Calculations on roquesite (copper indium sulfide) with BLYP yield a longitudinal acoustic velocity (vL) of 4.49 km s⁻¹, a shear-wave speed of 2.42 km s⁻¹ and a θD of 278 K. Experiment gives it a Debye temperature of 273 K (calorimetric, low-temperature heat capacity).
Calculations on tetragonal BaMn2Sb2 [I4/mmm] with LAK yield a longitudinal acoustic velocity (vL) of 3.30 km s⁻¹, a shear-wave speed of 1.81 km s⁻¹ and a θD of 189 K. Experiment gives BaMn2Sb2 (I4/mmm) a Debye temperature of 202 K (tetragonal ThCr2Si2-type, calorimetric, heat capacity).
With vdW-DF3-opt2, we obtain for phenacite-type lithium molybdate a longitudinal acoustic velocity (vL) of 4.75 km s⁻¹, a shear-wave speed of 2.37 km s⁻¹ and a θD of 328 K.
With revPBE, we obtain for hexagonal BaSn5 [P6/mmm] a longitudinal acoustic velocity (vL) of 2.79 km s⁻¹, a shear-wave speed of 1.42 km s⁻¹ and a θD of 147 K. Experiment gives BaSn5 (P6/mmm) a Debye temperature of 182 K (roughly, from the low-temperature heat capacity, on a single crystal).
Calculations on wurtzite beryllium oxide [P6_3mc] with rVV10 yield a longitudinal acoustic velocity (vL) of 11.9 km s⁻¹, a shear-wave speed of 7.28 km s⁻¹ and a θD of 1245 K. As measured, BeO (P63mc) has a longitudinal speed of sound of 12.157 km/s (wurtzite, 298 K, Hill average from single-crystal constants, ultrasonic pulse), a transverse speed of sound of 7.41 km/s (298 K) and a Debye temperature of 1173 K.
With r2SCAN+D4, we obtain for cubic gadolinium gallium garnet [Ia-3d] a longitudinal acoustic velocity (vL) of 6.41 km s⁻¹, a shear-wave speed of 3.50 km s⁻¹ and a θD of 511 K. In experiments on it, the longitudinal speed of sound is 6.393 km/s (garnet, single crystal, 298 K, Hill average of single-crystal constants, adiabatic, ultrasonic pulse), the transverse speed of sound is 3.528 km/s (garnet, single crystal, 293 K, Hill average of single-crystal constants, adiabatic, ultrasonic pulse) and the Debye temperature is 512 K (garnet, single crystal, from elastic constants, from measured elastic constants, Brillouin scattering).
Calculations on alpha-zirconium [P6_3/mmc] with PBE yield a longitudinal acoustic velocity (vL) of 4.65 km s⁻¹, a shear-wave speed of 2.32 km s⁻¹ and a θD of 269 K. Experiment gives Zr (P63/mmc) a longitudinal speed of sound of 4.65 km/s (polycrystal, 293 K), a transverse speed of sound of 2250 m/s (hexagonal, 298 K) and a Debye temperature of 291 K (calorimetric, low-temperature limit).
Calculations on rock-salt lead telluride with LDA yield a longitudinal acoustic velocity (vL) of 3.21 km s⁻¹, a shear-wave speed of 1.85 km s⁻¹ and a θD of 181 K. Experiment gives it a longitudinal speed of sound of 2.91 km/s (300 K, ultrasonic pulse-echo), a transverse speed of sound of 1559 m/s and a Debye temperature of 125 K (cubic, single crystal).
With PBE, we obtain for LaOs4Sb12 [Im-3] a longitudinal acoustic velocity (vL) of 4.28 km s⁻¹, a shear-wave speed of 2.40 km s⁻¹ and a θD of 271 K. As measured, it has a Debye temperature of 270 K (single crystal, calorimetric, relaxation calorimetry).
Calculations on C15 ZrV2 [Fd-3m] with vdW-DF3-opt2 yield a longitudinal acoustic velocity (vL) of 4.99 km s⁻¹, a shear-wave speed of 1.38 km s⁻¹ and a θD of 184 K. In the lab, ZrV2 (Fd-3m) shows a Debye temperature of 219 K (Laves phase, calorimetric).
With PBEsol, we obtain for tetragonal SrAuSi3 [I4mm] a longitudinal acoustic velocity (vL) of 4.85 km s⁻¹, a shear-wave speed of 2.63 km s⁻¹ and a θD of 326 K. In experiments on SrAuSi3 (I4mm), the Debye temperature is 410 K (polycrystal, calorimetric, low-temperature specific heat).
Calculations on fluorite-type cobalt disilicide with vdW-DF3-opt2 yield a longitudinal acoustic velocity (vL) of 7.41 km s⁻¹, a shear-wave speed of 3.69 km s⁻¹ and a θD of 526 K. In experiments on CoSi2 (Fm-3m), the Debye temperature is 520 K (calorimetric, low-temperature specific heat).
With vdW-DF-cx, we obtain for tetradymite-type Sb2Te2Se a longitudinal acoustic velocity (vL) of 3.30 km s⁻¹, a shear-wave speed of 1.93 km s⁻¹ and a θD of 198 K.
With RPBE, we obtain for bcc molybdenum a longitudinal acoustic velocity (vL) of 6.38 km s⁻¹, a shear-wave speed of 3.41 km s⁻¹ and a θD of 448 K. As measured, it has a longitudinal speed of sound of 6250 m/s (298 K), a transverse speed of sound of 3.41 km/s (bcc, at 2.25 MHz) and a Debye temperature of 375 K (average value).
Calculations on bromargyrite (silver bromide) with BLYP yield a longitudinal acoustic velocity (vL) of 2.66 km s⁻¹, a shear-wave speed of 1.11 km s⁻¹ and a θD of 124 K. Experimentally, it has a longitudinal speed of sound of 3.06 km/s (low temperature, LA phonon velocity near zone centre) and a Debye temperature of 140 K (calorimetric).
Calculations on 3C-silicon carbide [F-43m] with LDA yield a longitudinal acoustic velocity (vL) of 12.2 km s⁻¹, a shear-wave speed of 7.68 km s⁻¹ and a θD of 1150 K. Experimentally, it has a longitudinal speed of sound of 11.2 km/s (cubic) and a Debye temperature of 1200 K (3C, 300 K). Experimentally, SiC (phase not stated) has a transverse speed of sound of 7600 m/s (ceramic, 1.8% porosity).
Calculations on Co2Al5 [P63/mmc] with rVV10 yield a longitudinal acoustic velocity (vL) of 7.41 km s⁻¹, a shear-wave speed of 4.39 km s⁻¹ and a θD of 602 K. As measured, it has a Debye temperature of 601 K (single crystal, calorimetric, relaxation calorimetry).
Calculations on C40 VSi2 [P6422] with RPBE yield a longitudinal acoustic velocity (vL) of 8.86 km s⁻¹, a shear-wave speed of 5.59 km s⁻¹ and a θD of 779 K. Experimentally, it has a longitudinal speed of sound of 8.76 km/s (by ultrasonic measurement), a transverse speed of sound of 5.535 km/s (ultrasonic) and a Debye temperature of 665 K (calorimetric, low-temperature specific heat).
Calculations on gamma′-Ni3Al [Pm-3m] with PBE+D3 yield a longitudinal acoustic velocity (vL) of 6.55 km s⁻¹, a shear-wave speed of 3.56 km s⁻¹ and a θD of 523 K. In experiments on it, the Debye temperature is 360 K (X-ray diffraction).
Calculations on YTe3 [Cmcm] with PBE yield a longitudinal acoustic velocity (vL) of 2.43 km s⁻¹, a shear-wave speed of 1.37 km s⁻¹ and a θD of 98.1 K. Measurements on it find a Debye temperature of 184 K (in the charge-density-wave state, from the low-temperature heat capacity, on a single crystal).
With PBEsol, we obtain for cubic rhodium [Fm-3m] a longitudinal acoustic velocity (vL) of 6.46 km s⁻¹, a shear-wave speed of 3.70 km s⁻¹ and a θD of 512 K. Experiment gives Rh (Fm-3m) a longitudinal speed of sound of 6 km/s, a transverse speed of sound of 3470 m/s and a Debye temperature of 512 K (compiled low-temperature limit).
With rVV10, we obtain for L12 HfRh3 a longitudinal acoustic velocity (vL) of 5.30 km s⁻¹, a shear-wave speed of 2.94 km s⁻¹ and a θD of 386 K. When it is measured, the Debye temperature is 400 K (Cu3Au type, calorimetric, annealed 3 h at 1700 °C, low-temperature specific heat).
With vdW-DF2, we obtain for L10 PtHg a longitudinal acoustic velocity (vL) of 2.62 km s⁻¹, a shear-wave speed of 0.917 km s⁻¹ and a θD of 110 K. In the lab, PtHg (phase not stated) shows a Debye temperature of 206 K (from two-phase Hg63Pt37 sample, Mössbauer recoil-free fraction).
Calculations on alpha-samarium [R-3m] with MS2 yield a longitudinal acoustic velocity (vL) of 3.02 km s⁻¹, a shear-wave speed of 1.77 km s⁻¹ and a θD of 183 K. In experiments on it, the longitudinal speed of sound is 2.875 km/s (293 K), the transverse speed of sound is 1.64 km/s and the Debye temperature is 169 K (low-temperature limit).